Crystal & Space group & System & Functional & Result & experiment \\
\hline
Ba8AcZn3Ta6O27 & P-31m & - & DFT (r2SCAN) & shear modulus μ 70 GPa; E 183 GPa & - \\
Y$_{9}$N$_{11}$ & P4/mmm, No. 123 & - & DFT (r2SCAN) & shear modulus μ 41 GPa; E 110 GPa & - \\
Sc$_{5}$CN$_{4}$ & I4/m, No. 87 & - & DFT (r2SCAN) & volume per atom 11.7 Å³/atom & - \\
GeO$_{2}$ & C2/c, No. 15 & - & hybrid DFT (HSE06) & theoretical minimum direct energy gap 5.35 eV; crystal density 4.33 g/cm³; E$_{compound}$ − E$_{competing}$ phases 47 meV atom⁻¹ & GeO2 (phase not stated): density = 4.25 g/cm³; GeO2 (rutile, P42/mnm): band gap = 4.68 eV (10 K, optical absorption) \\
Ti$_{4}$VN$_{5}$ & C2/m, No. 12 & - & DFT-PBEsol & shear modulus μ 197 GPa; E 485 GPa & - \\
Ca2Y2HfSi3O13 & P-1 & - & r2SCAN+rVV10 & E$_{f}$ -3.52 eV/atom & - \\
Pt3In5 & R-3m & - & DFT (r2SCAN) & magnetic moment 0.00 Bohr magnetons per atom & - \\
CuAu-I ordered In$_{0.5}$Ga$_{0.5}$As(112) slab & - & - & DFT (r2SCAN) & surface energy σ 0.61 J/m2 & - \\
DyAl$_{3}$C$_{3}$ & R3m, No. 160 & - & r2SCAN+rVV10 & shear modulus μ 133 GPa; E 316 GPa & - \\
Ta4NbRe5 & R-3m & - & DFT (r2SCAN) & magnetic moment 0.00 Bohr magnetons per atom & - \\
Zn$_{10}$Pd$_{3}$O$_{16}$ & Pmmm, No. 47 & - & hybrid DFT (HSE06) & theoretical minimum direct energy gap 3.01 eV; theoretical fundamental gap including spin–orbit effects 2.96 eV; crystal density 6.52 g/cm³; E$_{compound}$ − E$_{competing}$ phases 94 meV atom⁻¹ & - \\
Nb$_{2}$PSe$_{2}$ & P2$_{1}$/m, No. 11 & - & DFT (r2SCAN) & shear modulus μ 55 GPa; E 135 GPa & - \\
CoPd$_{2}$ & P$\bar{3}$m1, No. 164 & - & DFT (r2SCAN) & crystal density 10.86 g/cm³; E$_{compound}$ − E$_{competing}$ phases 40 meV atom⁻¹; cohesive energy E$_{c}$ 4.29 eV/atom; density of states at the Fermi energy 0.92 per eV per atom & - \\
NaDyTi$_{2}$O$_{6}$(110) slab & Pmn2$_{1}$, No. 31 & - & DFT (r2SCAN) & surface energy σ 1.30 J/m2 & - \\
Ba2LuH3O2 & Cccm & - & DFT (r2SCAN) & magnetic moment 0.00 Bohr magnetons per atom & - \\
YThO$_{3}$I & P$\bar{3}$m1, No. 164 & - & DFT (r2SCAN) & E$_{f}$ -3.56 eV/atom & - \\
PbSnO$_{2}$F$_{4}$ & P$\bar{1}$, No. 2 & - & DFT (r2SCAN) & magnetic moment 0.00 Bohr magnetons per atom & - \\
Sr$_{3}$YbCl$_{8}$ & Pm$\bar{3}$m, No. 221 & without spin polarization & HSE06+D3 & volume per atom 26.7 Å³/atom & - \\
Hf$_{3}$Ge & P4$_{2}$/n, No. 86 & - & DFT (r2SCAN) & volume per atom 20.2 Å³/atom & - \\
ordered Zr$_{0.5}$Ti$_{0.5}$O$_{2}$ & P2/c, No. 13 & - & DFT (r2SCAN) & bulk modulus B 202 GPa & Zr0.5Ti0.5O2 (columbite-type (alpha-PbO2), disordered cations, Pbcn): bulk modulus = 144 GPa (ceramic, 300 K, high-pressure x-ray diffraction) \\
YPtAlO$_{5}$ & Pbam, No. 55 & - & DFT (r2SCAN) & volume per atom 11.2 Å³/atom & - \\
Ni$_{5}$SiO$_{7}$ & R3m, No. 160 & - & r2SCAN+U & E$_{f}$ -1.65 eV/atom & - \\
HfZrTiN3 & P3112 & interstitial H & DFT (r2SCAN) & binding energy E$_{b}$ of one inserted H atom -1.57 eV; relaxation volume of one H interstitial 2.7 Å3; total magnetic moment of the cell with one extra H atom relative to the pristine cell 0.22 μB & - \\
TiCuGe & P-62m & - & DFT (r2SCAN) & volume per atom 14.5 Å³/atom & - \\